Ba3Mn2O3S4 (space group P63); DFT-r2SCAN; crystallographic density D_x: 4.367 g/cm3; average nearest-neighbor distance: 2.243 Å; unit cell dimension a: 10.15 Å; unit cell dimension c: 5.946 Å; average distance from the Mn site to its first coordination shell: 2.217 Å
Mg2Cu2BiSb (space group P-4m2); HISS+SOC; DOS near E_F (about ±0.4 eV): 0.103 states/eV per atom
hexagonal Lu3NiAl3Ge2 (space group P-62m, hexagonal); DFT-PBEsol; crystallographic density D_x: 8.397 g/cm3; average nearest-neighbor distance: 2.640 Å; unit cell dimension a: 6.757 Å; unit cell dimension c: 4.050 Å; mean distance between the lutetium site and the 11 closest atoms: 3.013 Å
trigonal Co6NiGe2Si2 (space group P3m1, trigonal); PBEsol+DMFT; long-time d-shell moment in the paramagnet (maximum over sites): 0.817 μB; maximum instantaneous local moment of a d shell: 1.587 μB; m*/m_band: 1.756
rhombohedral La4Ti3O12 (space group R-3, rhombohedral), ε_biax = +1.6% in the (0001) plane; PET-OMat-S (machine-learned potential); average volume per atom: 12.8 Å^3/atom [measured: unstrained La4Ti3O12 (R-3): volume = 12.33 Å³/atom (diffraction)]
orthorhombic C2N2S (space group Pbca, orthorhombic), biaxially strained by +3% in the (100) plane, cell otherwise fixed; r2SCAN+D3(BJ); m_e*: 1.77 m_0
Ti5ZnGa2 (space group I4/mmm); DFT-PBEsol; average volume per atom: 15.4 Å^3/atom
orthorhombic PbZn3S2Se2 (space group Cmm2, orthorhombic); PBEsol+D3(BJ) (remark: doubtful: it relaxed to a cell whose proportions differ from the given one's by over 8%; without LO-TO splitting); highest Γ-point phonon frequency: 362 cm-1
monoclinic MoAsP (space group P2/c, monoclinic); DFT-r2SCAN; mean distance between the molybdenum site and the 8 closest atoms: 2.587 Å
BaPdSn2 (space group Cmcm); rev-vdW-DF2; calculated E_gap: 0.00 eV
monoclinic C10H4F3NO2S (space group P21/c, monoclinic), at 8 gigapascals; DFT (LDA); calculated lowest direct bandgap: 2.527 eV
Ba3SrAu2O (space group C2/m); DFT-PBEsol; DOS near E_F (about ±0.4 eV): 0.722 states/eV per atom
monoclinic W2MoTe6 (space group C2/m, monoclinic); SCAN; DOS near E_F (about ±0.2 eV): 0.409 states/eV per atom
Ag4Co (space group Ibam), +0.75% uniaxial strain along [100]; MS1; DOS near E_F (about ±0.2 eV): 0.367 states/eV per atom; spin polarization near the Fermi level: -22.54 %; maximum local spin moment: 1.998 μB
tetragonal Na3WO4 (space group I-42m, tetragonal); DFT-r2SCAN; crystallographic density D_x: 4.409 g/cm3; average nearest-neighbor distance: 2.021 Å; unit cell dimension a: 5.523 Å; unit cell dimension c: 7.822 Å; mean distance between the tungsten site and the 4 closest atoms: 1.841 Å
orthorhombic RaSr2PdO5 (space group Immm, orthorhombic), under uniaxial strain of +1.6% in the [010] direction; DFT-PBEsol; DOS near E_F (about ±0.2 eV): 0.406 states/eV per atom; energy difference ΔE with respect to the unstrained lattice: 1.832 meV per atom; applied uniaxial stress (σ > 0 for tension): 2.569 GPa